Simulation summary

According to PET-OMat-S (machine-learned potential), Hf4AsN2S (P-6m2, hexagonal) has a volume of 15 Å³ per atom.
At the HISS level, hexagonal YSi2 (+1.2% uniaxial strain parallel to [1-100]) shows a lowest optical phonon at the zone centre (negative if imaginary) of 101.0 cm⁻¹.
At the PET-OMAD-S+D3(BJ) (machine-learned potential) level, lanthanum yttrium oxide (La5YO9) (P3m1, trigonal) (remark: doubtful: it relaxed to a cell whose proportions differ from the given one's by over 8%; without LO-TO splitting) shows a highest zone-center phonon frequency of 511 cm⁻¹.
At the HSE06 level, intermetallic TaPt4 (I4/m, tetragonal) shows a volume of 15 Å³ per atom.
According to HSE12, inverse Heusler Mn2FeAl (F-43m) has a net magnetic moment of 2.9 μB per atom.
According to MACE-MPA-0 (machine-learned potential), Hf6Sc2In (Immm) has a transverse speed of sound in a polycrystal of 2.013 km/s and an elastic Debye temperature of 237.8 K.
At the HSE06 level, intermetallic W2RuNi (Pmm2, orthorhombic) shows a volume of 14 Å³ per atom.
At the PBEsol level, lutetium copper oxide (LuCuO2) (P63/mmc, hexagonal) ((10-10) biaxial strain, ε = -1.5%) shows a calculated smallest direct gap of 2.530 eV.
According to HSE06, Sc2GeTe (R3m) has a formation energy of -1.1 eV per atom.
According to PBEsol, MgGeN2 (I-42d, tetragonal) ((110) biaxial strain, ε = -2.4%) has a calculated band gap of 2.7 eV. When MgGeN2 (Pna21) is measured, the band gap is 4.28 eV (film, optical transmittance).
According to HSE06+D3, TiSHI (R3m, rhombohedral) has a calculated smallest direct gap of 2.090 eV.
According to r2SCAN, CsNO2 (Cm, monoclinic) has a density of 3.100 g/cm³, a mean distance to the nearest neighbour of 1.716 Å, a lattice constant b of 5.847 Å, a lattice constant c of 4.902 Å, a β of the conventional cell of 117.4 ° and a mean distance from the Cs site to its 7 nearest neighbours of 3.167 Å. Experiment gives CsNO2 (cubic, Pm-3m) a density of 3.5 g/cm³.
According to MS-PBEl, Ga5AlP4As2 (P3m1, trigonal) has a formation energy of -0.3 eV per atom.
According to PBEsol, ZnSe (P42/mnm) has a highest zone-centre vibration of the computed cell of 232.9 cm⁻¹.
At the HSE06 level, intermetallic TaIrRhAl (R3m, rhombohedral) shows a formation energy of -0.8 eV per atom.
According to r2SCAN, niobium silicide (NbSi2) (Cmcm, orthorhombic) (remark: without LO-TO splitting) has a highest zone-center phonon frequency of 448 cm⁻¹.
According to HSE06, cadmium magnesium zinc oxide (Cd2MgZn3O6) (P1, triclinic) has a calculated band gap of 2.1 eV.
According to PBEsol, CaB2SiO6 (R-3, rhombohedral) ((11-20) biaxial strain, ε = +2%) has a volume of 10 Å³ per atom.
According to HSE06, Pb3HgS2Te2 (P3m1) (on the lattice of Cd3HgS2Te2) has a calculated band gap of 0.6 eV.
According to HSE06, chalcopyrite-type ZnSiP2 has a volume of 19 Å³ per atom.
According to r2SCAN, KSnAs (P3m1) has a calculated band gap of 0.7 eV. When KSnAs (P63mc) is measured, the optical gap is 0.65 eV (from a Tauc plot for an indirect gap, at an unstated temperature, by diffuse reflectance).
According to SOGGA, intermetallic W2Ru3Pt3 (P-6m2, hexagonal) has a density of states within about 0.2 eV of the Fermi level of 0.631 states/eV per atom.
According to SevenNet-l3i5 (machine-learned potential), intermetallic Mo2Ti3Mn (R-3m, rhombohedral) (fixed Ta2Ti3Mn cell) (remark: without LO-TO splitting) has a highest zone-center phonon frequency of 387 cm⁻¹.
At the HSE03+SOC level, Li2HgBr2I2 (P1, triclinic) (remark: without LO-TO splitting) shows a highest zone-center phonon frequency of 331 cm⁻¹.